Calculated properties

Within DFT (PBEsol), NiAg₂Cu₃ [C2/m, no. 12] is found to have a cell volume per atom of 13.1 A^3/atom.
Ta₂Si [I4/mcm, no. 140] was studied in DFT (PBEsol), where its cell volume per atom equals 15.9 A^3/atom.
Within PET-OMat-S (machine-learned potential), Ta₂V₃Si [P6₃/mmc, no. 194] is found to have a cell volume per atom of 14.8 A^3/atom.
In2SbP [P-4m2] was studied in revPBE+D3(BJ), where its cell volume per atom equals 30.0 A^3/atom.
Sn₂Ge₂Te₃Se [Cm, no. 8] was studied in PET-OMat-S (machine-learned potential), where its cell volume per atom equals 30.4 A^3/atom.
Zr₈SiCN₆ [C2/m, no. 12] was studied in DFT (r2SCAN), where its cell volume per atom equals 13.1 A^3/atom.
Within DFT (PBE), In₂Ga₃P₅ [Imm2, no. 44] is found to have a cell volume per atom of 23.0 A^3/atom.
GeBi2Te4 [R3m] was studied in r2SCAN+rVV10, where its cell volume per atom equals 32.8 A^3/atom. When GeBi2Te4 (R-3m) is measured, the volume is 29.61 Å³/atom (diffraction).
GeCSi₈ [P1, no. 1] was studied in DFT (PBE), where its cell volume per atom equals 18.3 A^3/atom.
Within PET-OMat-S (machine-learned potential), Cd2MgSeTe2 [P3m1] is found to have a cell volume per atom of 33.4 A^3/atom.
rock-salt GaAs [Fm-3m, no. 225] was studied in PET-MAD-S 1.6 (machine-learned potential), where its cell volume per atom equals 18.9 A^3/atom. When GaAs (F-43m) is measured, the volume is 22.59 Å³/atom (diffraction).
Ga₃Al₃As₄P₂ [P1, no. 1] was studied in GFN1-xTB (tight binding), where its cell volume per atom equals 22.4 A^3/atom.
Within PET-OMAD-S (machine-learned potential), MgAl₄HfN₆ [Cm, no. 8] is found to have a cell volume per atom of 11.4 A^3/atom.
In₂AlGaN₄ [Pm, no. 6] was studied in GFN1-xTB (tight binding), where its cell volume per atom equals 14.9 A^3/atom.
Within PET-OMAD-S+D3(BJ) (machine-learned potential), MoO₂ [P6₃/mmc, no. 194] is found to have a cell volume per atom of 11.1 A^3/atom. When MoO2 (P21/c) is measured, the volume is 10.83 Å³/atom (diffraction).
Within DFT (PBEsol), CsErSe4 [P4/nbm] (remark: not the ground state) is found to have a cell volume per atom of 28.2 A^3/atom.